{"formula": "CoPt", "sg": "P4/nmm, tetragonal", "case": "(001) slab, 14.4 Å film", "experiment": "bulk CoPt (phase not stated): band gap 0 eV (metallic, no gap)", "xc": "HSE12s", "computed VBM–CBM gap [eV]": 0.00}
{"formula": "Mn2FeCo", "sg": "Pmm2, orthorhombic", "xc": "DFT-r2SCAN", "lattice parameter a [Å]": 2.441, "b [Å]": 3.883, "c [Å]": 4.262}
{"formula": "MoP", "sg": "P-6m2", "case": "Zn substituting for Mo, 1 in 27", "xc": "vdW-DF-cx", "remark": "doubtful: it includes the strain energy of another functional's geometry", "ΔE_sub [eV]": 3.00}
{"formula": "Fe3Al2Si3", "sg": "P-1, triclinic", "case": "C atom occupying a Si lattice site (CSi) (6-fold site), 1 in 12", "experiment": "undoped Fe3Al2Si3 (P-1): band gap 0.18 eV (polycrystal, Arrhenius plot of resistivity)", "xc": "DFT-HSE06", "computed widest band gap in the vicinity of the Fermi level [eV]": 1.061, "computed highest occupied to lowest unoccupied eigenvalue gap [eV]": 1.061}
{"formula": "ordered Cs0.5Rb0.5CdAs", "sg": "P4mm, tetragonal", "xc": "MACE-MPA-0 (machine-learned potential)", "elastic modulus C44 [GPa]": 9.06, "VRH Poisson's ratio": 0.251, "longitudinal wave velocity of the polycrystalline aggregate [km/s]": 2.489, "speed of sound (shear waves, polycrystal) [km/s]": 1.435, "Debye temperature (elastic) [K]": 148.0}
{"formula": "TiNi2Cu", "sg": "Pmmn, orthorhombic", "case": "(001) slab, 8.7 Å film", "xc": "DFT-HSE06", "remark": "doubtful: it includes the strain energy of another functional's geometry", "surface energy σ [J/m2]": 2.16}
{"formula": "SrBiBS4", "sg": "C2/m", "case": "(110) surface, 11.2 Å film", "xc": "DFT-HSE06", "computed lowest direct band-gap energy E_dir [eV]": 2.890}
{"formula": "IrCo4Al5", "sg": "P4/mmm, tetragonal", "xc": "DFT-HSE06", "density of states N(E) averaged over approximately EF ± 0.2 eV [states/eV per atom]": 0.231}
{"formula": "Ge6Si3C", "sg": "I-4m2, tetragonal", "xc": "DFT-r2SCAN", "density of states N(E) averaged over approximately EF ± 0.4 eV [states/eV per atom]": 0.051}
{"formula": "antimony selenobromide", "sg": "P3m1, trigonal", "xc": "MACE-MPA-0+D3(BJ) (machine-learned potential)", "volume [Å³/atom]": 30.5}
{"formula": "Sn3Se4", "sg": "C2/m", "case": "(001) surface, 6.2 Å film", "xc": "DFT-r2SCAN", "surface energy σ [J/m2]": 0.42}
{"formula": "Fr2Na3Br5", "sg": "C2/m, monoclinic", "case": "neutral H at an interstitial site (H_i), 30-atom cell", "xc": "DFT-r2SCAN", "max. displacement of host atoms [Å]": 0.055}